Calculated properties

orthorhombic SrZnGa in Imm2 by PBEsol => B0 46 GPa
trigonal SrCd2H6 in P-31m by PBEsol => B0 38 GPa
trigonal BaNbBiO6 in P312 by HSE06 => B0 83 GPa
rhombohedral scandium orthoaluminate (ScAlO3) in R32 by PET-OMAD-S (machine-learned potential) => B0 206 GPa [lab value: ScAlO3 (Pnma): bulk modulus = 218 GPa (isothermal equation of state from diffraction to 5.2 GPa)]
triclinic As4Se7 in P-1 by rVV10 => B0 23 GPa
tetragonal W5NbRh2 in P-4m2 by PET-OMAD-S (machine-learned potential) => B0 276 GPa
tetragonal HfTaMoRu in P4mm by PBEsol => B0 223 GPa
La2PtAu in R3m by PBEsol => B0 71 GPa
Mg2Hg2ZnSe5 in R3m by PET-OMat-S (machine-learned potential) => B0 45 GPa
rhombohedral MgY2GeO6 in R-3 by PET-OMat-S (machine-learned potential) => B0 123 GPa
tetragonal TiMoN in P4/nmm by PET-OMAD-S (machine-learned potential) => B0 255 GPa
cubic VMo in Pm-3m by PBEsol => B0 244 GPa
rhombohedral Ca3Zn3BiSb2H3 in R3 by PET-MAD-S 1.6+D3(BJ) (machine-learned potential) => B0 49 GPa
tetragonal Hf2PdIn in P4/mmm by PET-OMat-S (machine-learned potential) => B0 109 GPa
trigonal NbTi2SiC4 in P3m1 by MACE-MPA-0 (machine-learned potential) => B0 155 GPa
hexagonal V3Te4 in P6_3/m by PET-MAD-S 1.6 (machine-learned potential) => B0 51 GPa
orthorhombic CrRu5 in Cmmm by r2SCAN => B0 321 GPa
orthorhombic MoW2Co in Ama2 by PBEsol => B0 291 GPa
orthorhombic Al3B2As5 in Imm2 by PET-OMat-S+D3(BJ) (machine-learned potential) => B0 90 GPa
Mg2LiCuV2O8 in Amm2 by PET-MAD-S 1.6 (machine-learned potential) => B0 113 GPa
monoclinic BaSr4N2S2 in C2/m by HSE06 => B0 50 GPa
monoclinic CdAlSiN3 in P2_1 by HSEsol => B0 210 GPa
trigonal ordered Mg0.5Hg0.25Zn0.25Te in P3m1 by PBEsol => B0 40 GPa
tetragonal Al2SiS in I-42d by LDA => B0 72 GPa